Calculated properties

Formula & Symmetry & System & experiment & Functional & Volume per atom [A^3/atom] \\
\hline
MoW$_3$ & Immm & biaxial ε$_∥$ = +2%, (010) plane & - & DFT (LDA) & 15.6 \\
NiTi martensite & - & uniaxially strained by +1% along [100] & unstrained NiTi (P21/m): volume 13.73 Å³/atom (diffraction) & DFT-PBEsol & 13.3 \\
BeHg$_3$TeS$_3$ & R3m & - & - & DFT-PBEsol & 24.1 \\
LiHfPtTl & F$\bar{4}$3m & - & - & DFT (LDA) & 16.4 \\
Mo6B3C & Amm2 & - & - & HSE12 & 11.0 \\
BiS$_2$ & P$\bar{1}$ & - & - & DFT (LDA) & 25.9 \\
Bi$_2$O$_2$Se & I4/mmm & biaxial ε$_∥$ = +2%, (100) plane & unstrained Bi2O2Se (I4/mmm): volume 18.49 Å³/atom (diffraction) & DFT-PBEsol & 18.7 \\
CsKRb$_2$Mg$_4$P$_4$ & I4mm & - & - & vdW-DF2 & 28.4 \\
3R-NbSe2 & R3m & -1% uniaxial strain along [11-20] & unstrained NbSe2 (R3m): volume 21.62 Å³/atom (diffraction) & rVV10 & 22.7 \\
SnGe4C & Imm2 & at 3 GPa & - & DFT-PBEsol & 19.7 \\
Cs$_2$Na$_2$OAt$_2$ & I4/mmm & - & - & SG4 & 36.8 \\
In2GaAsSb2 & P3m1 & -0.75% biaxial strain in the (0001) plane & - & DFT-PBEsol & 30.1 \\
Hf$_3$TaC & Pm$\bar{3}$m & - & - & SOGGA & 17.6 \\
MgCd$_3$S$_3$Se & Pm & - & - & PET-MAD-S 1.6 (machine-learned potential) & 25.5 \\
Ga$_4$NSb$_2$As & I$\bar{4}$2m & - & - & DFT-r2SCAN & 22.0 \\
La$_5$YO$_9$ & P3m1 & - & - & DFT-r2SCAN & 16.0 \\